Simulation summary

rhombohedral CuNbO3 [R-3c, No. 167] / SevenNet-0 (machine-learned potential) / bulk modulus 202 GPa
cubic Al4PSb3 [P-43m, No. 215], using the Ga4Sb3P cell parameters / MACE-MPA-0 (machine-learned potential) / bulk modulus 57 GPa
Ga4Se3S [R3m] / BLYP+D3(BJ) / bulk modulus 42 GPa
cubic Ir3Nb [Pm-3m, No. 221] / GGA-PBE / bulk modulus 315 GPa
RuO2 [Pa-3] / SevenNet-l3i5 (machine-learned potential) / bulk modulus 292 GPa; vs experimental value: bulk modulus 399 GPa (cubic Pa-3)
cubic Co [Fm-3m, No. 225] / MEAM (force field) / bulk modulus 195 GPa; vs experimental value: bulk modulus 182 GPa (300 K)
orthorhombic NbSi2Zr [Pmc21, No. 26] / PET-OMat-S (machine-learned potential) / bulk modulus 157 GPa
rhombohedral Ge3N8Si3 [R-3m, No. 166] / PET-OMat-S+D3(BJ) (machine-learned potential) / bulk modulus 266 GPa